compound; symmetry; system; theory; remark; result; observed
zinc-blende BP; F-43m; -; PBEsol; -; ε(0) 9.5; static permittivity = 11
RbFe2Se3; Cmcm; on the lattice of CsFe2Se3; PBEsol; -; "density of states within about 0.4 eV of the Fermi energy 0.752 states/eV per atom; spin polarization around the Fermi energy 25.28 %; largest local magnetic moment (spin contribution) 2.505 μ_B"; -
SiGe; Ama2, No. 40; +1.6% uniaxial strain along [100]; r2SCAN; -; "strain energy per atom 2.533 meV per atom; longitudinal stress in uniaxial tension (+) or compression (−) 2.444 GPa"; -
AgGaOSe; Pm; -; PBE; -; volume 19.8 Å³/atom; -
Ti4MoCAs4; P3m1, No. 156; -; revPBE; -; net magnetization 0.09 μB per atom; -
hafnium digermanide; Cmcm, No. 63; +1% biaxial strain in the (001) plane, other dimensions held; r2SCAN; -; "density of states within about 0.2 eV of the Fermi energy 0.270 states/eV per atom; strain energy per atom 2.818 meV per atom; average in-plane normal stress (+ tensile, − compressive) 2.667 GPa"; -
LiSbS2; C2/c, No. 15; -; PW91; doubtful: it includes the strain energy of another functional's geometry; heat of formation -0.69 eV/atom; -
SnGe; Fmmm, No. 69; +2.4% shear strain between [100] and [010]; r2SCAN; -; "density of states within about 0.2 eV of the Fermi energy 0.347 states/eV per atom; mean Fermi speed 9.459 10⁵ m/s; strain energy per atom 0.994 meV per atom; stress in shear 0.694 GPa"; -
TiNbCAs; R3m, No. 160; -; PET-OMat-S (machine-learned potential); -; lowest zone-centre optic mode frequency (negative when imaginary) 161.8 cm⁻¹; -
NbV2Ge2; P4/mbm, No. 127; -; PBE; -; calculated lowest unoccupied minus highest occupied band energy on the Brillouin-zone sampling grid (can exceed the band gap, 0 if smaller than 0.1 eV) 0.00 eV; -
MgPdTe4; P2_1/c, No. 14; -; HSE06; -; calculated E_g 0.00 eV; -
SnGeO4; Pnc2, No. 30; -; PBE; without LO-TO splitting; maximum zone-center phonon frequency (no LO-TO splitting) 717 cm⁻¹; -
PbGeSi4N8; Pm; -; PBE; -; heat of formation -0.40 eV/atom; -
SiGe3; P-6m2, No. 187; +1% uniaxial strain along [1-100]; PBEsol; -; "unit-cell edge length a 3.994 Å; unit-cell edge length c 13.00 Å; mass per unit volume 4.579 g/cm³; ⟨d_NN⟩ 2.421 Å; smallest first-neighbour distance of germanium 2.426 Å; maximum first-shell Ge–neighbour separation r_max 2.474 Å"; -
Hf5ZrN6; P-6m2, No. 187; -; LDA; -; density of states within about 0.4 eV of the Fermi energy 0.252 states/eV per atom; -
CaZnBiF; P-6m2, No. 187; at 6 GPa; PBEsol; -; "unit-cell edge length a 5.115 Å; unit-cell edge length c 4.708 Å; mass per unit volume 5.191 g/cm³; ⟨d_NN⟩ 2.354 Å; ⟨d⟩ from the Bi site to its 2 NNs 2.354 Å"; -
HfVO4; Pc, No. 7; -2% biaxial strain in the (001) plane; PBEsol; -; calculated E_g 0.00 eV; -
Cd2WMoO8; P2, No. 3; -; MACE-MPA-0 (machine-learned potential); -; volume 13.3 Å³/atom; -
YSc2InN4; I-4m2, No. 119; +2% biaxial strain in the (001) plane; PBE; -; "strain energy per atom 9.516 meV per atom; average in-plane normal stress (+ tensile, − compressive) 5.848 GPa"; -
ScGaAl2O6; R3, No. 146; -; LDA; doubtful: it includes the strain energy of another functional's geometry; heat of formation -3.17 eV/atom; -
HfW2TiO8; P2/m, No. 10; -1.2% biaxial strain in the (001) plane; r2SCAN; -; calculated E_g 0.00 eV; -
Sc2GeSb2S7; P-3m1, No. 164; -; HSEsol; -; calculated E_g 1.02 eV; -
NaAgSe; P4/nmm, No. 129; +1.5% biaxial strain in the (001) plane; PBE+D3(BJ); -; "strain energy per atom 1.879 meV per atom; average in-plane normal stress (+ tensile, − compressive) 0.954 GPa"; -
TiSnS4; Pc, No. 7; -1.2% biaxial strain in the (001) plane; r2SCAN; -; calculated E_g^dir 0.537 eV; -